Computed values

| Formula | Symmetry | System | Functional | Remark | Result | experiment |
|---|---|---|---|---|---|---|
| ScZrN2 | C2/m | - | DFT (PBEsol) | - | N(E) within ~0.4 eV of EF 0.224 states/eV per atom | - |
| WIr4Al5 | P4/mmm | - | DFT (PBEsol) | - | heat of formation -0.7 eV atom⁻¹ | - |
| Cd6ZnSe3Te4 | No. 160 | - | DFT-LDA | doubtful: it includes the strain energy of another functional's geometry | heat of formation -0.4 eV atom⁻¹ | - |
| Al5Si | P-62m | - | DFT (r2SCAN) | - | heat of formation 0.1 eV atom⁻¹ | - |
| Ba2Sr2InGa3Al4 | No. 107 | +1.5% [110]/[001] shear strain | MACE-MPA-0 (machine-learned potential) | - | total energy per atom referenced to zero strain 0.401 meV atom⁻¹; tangential stress 0.303 GPa | - |
| TiMo2RuN4 | P-3m1 | - | SevenNet-0 (machine-learned potential) | - | heat of formation -0.5 eV atom⁻¹ | - |
| tetragonal YC2 | I4/mmm | -1% biaxial strain in the (001) plane | rev-vdW-DF2 | - | atomic volume 14 Å³ per atom | unstrained YC2 (I4/mmm): volume = 13.95 Å³/atom (diffraction) |
| ordered Sc0.25Al0.75N | No. 6 | under biaxial strain of +3% in the (100) plane | DFT (PBEsol) | - | atomic volume 12 Å³ per atom | - |
| MgMoSe4 | No. 15 | under biaxial strain of +1.5% in the (010) plane | DFT (r2SCAN) | doubtful: the gap is so narrow that the bands may be crossed or inverted | computed Eg^dir 0.260 eV | - |
| Mg2Cu6C | No. 225 | - | PET-MAD-S 1.6 (machine-learned potential) | - | GH 22.56 GPa; modulus of elasticity (Hill average) 63.63 GPa; single-crystal elastic constant C11 150.9 GPa; single-crystal elastic constant C12 102.3 GPa; single-crystal elastic constant C44 21.47 GPa; Poisson's ratio (Hill) 0.410 | - |
| TlKHgTe | No. 216 | - | DFT (r2SCAN) | - | me* 0.34 m0 | - |
| CrCuAl | No. 129 | - | DFT (r2SCAN) | - | atomic volume 12 Å³ per atom | - |
| HgSnSe2 | No. 123 | - | hybrid DFT (HSE06) | - | computed bandgap energy 0.0 eV | - |
| Mg2ScZn6 | No. 191 | - | DFT (PBEsol) | - | heat of formation -0.2 eV atom⁻¹ | - |
| ZrNb | P4/nmm | - | DFT (r2SCAN) | doubtful | c-axis Drude plasma frequency 4.591 eV | - |
| HfTi2GeO8 | No. 44 | - | BEEF-vdW | - | heat of formation -2.8 eV atom⁻¹ | - |
| CdZn2In2O6 | No. 160 | under biaxial strain of -1.5% in the (11-20) plane | SevenNet-0 (machine-learned potential) | without LO-TO splitting | highest Γ-point phonon frequency 624 cm⁻¹ | - |
| CuInAg | No. 11 | in the CuInSn lattice | HSEsol | - | computed bandgap energy 0.0 eV | - |
| Ba5Te3SSe | No. 8 | - | hybrid DFT (HSE06) | - | mass density 4.909 g cm⁻³; average nearest-neighbour interatomic distance 3.353 Å; lattice parameter a 16.08 Å; b-axis length 4.812 Å; unit-cell parameter c 11.85 Å; ∠(a, c) of the conventional cell 119.5 deg | - |
| SnS2 | No. 60 | - | MACE-MPA-0 (machine-learned potential) | without LO-TO splitting | highest Γ-point phonon frequency 298 cm⁻¹ | SnS2 (P-3m1): highest zone-centre phonon = 339 cm⁻¹ (single crystal, room-temperature far-infrared reflectivity) |
| MgPtIn | No. 216 | - | PET-OMAD-S (machine-learned potential) | - | heat of formation -0.6 eV atom⁻¹ | - |
| NbRhAl2 | No. 123 | - | DFT (PBEsol) | - | atomic volume 15 Å³ per atom | - |
| NaLi2YSb2 | P-3m1 | - | DFT-LDA | - | N(E) within ~0.2 eV of EF 0.068 states/eV per atom | - |
| Y2TaNbO8 | P2 | - | HSEsol+SOC | - | computed bandgap energy 5.2 eV | - |
| NbRuNiAl | No. 119 | - | HSE03+SOC | - | computed bandgap energy 0.0 eV | - |
| YbPt2Si2 | No. 139 | - | MACE-MPA-0 (machine-learned potential) | without LO-TO splitting | highest Γ-point phonon frequency 375 cm⁻¹ | - |
| LiMn2GaO4 | I-42m | - | BLYP | not the ground state | highest spin magnetic moment among all atomic sites 4.487 μ_B | - |
| BaSnO3 | R-3c | - | DFT (PBEsol) | - | lattice parameter a 5.832 Å; unit-cell parameter c 14.27 Å; mass density 7.208 g cm⁻³; average nearest-neighbour interatomic distance 2.215 Å; mean interatomic distance between tin and its 6 nearest neighbouring atoms 2.063 Å | BaSnO3 (Pm-3m): density = 7.24 g/cm³ |
| ScTaO4 | No. 15 | - | DFT (PBEsol) | - | ε(0) 28 | - |
| HgMgZn2SeTe3 | No. 6 | - | DFT (r2SCAN) | - | atomic volume 30 Å³ per atom | - |
| InGa3Te3Se | P3m1 | +1.5% biaxial strain in the (0001) plane, other dimensions held | HSE06+D3 | - | computed bandgap energy 1.0 eV | - |
| GaPS2TeSe | No. 1 | - | DFT (PBEsol) | without LO-TO splitting | highest Γ-point phonon frequency 498 cm⁻¹ | - |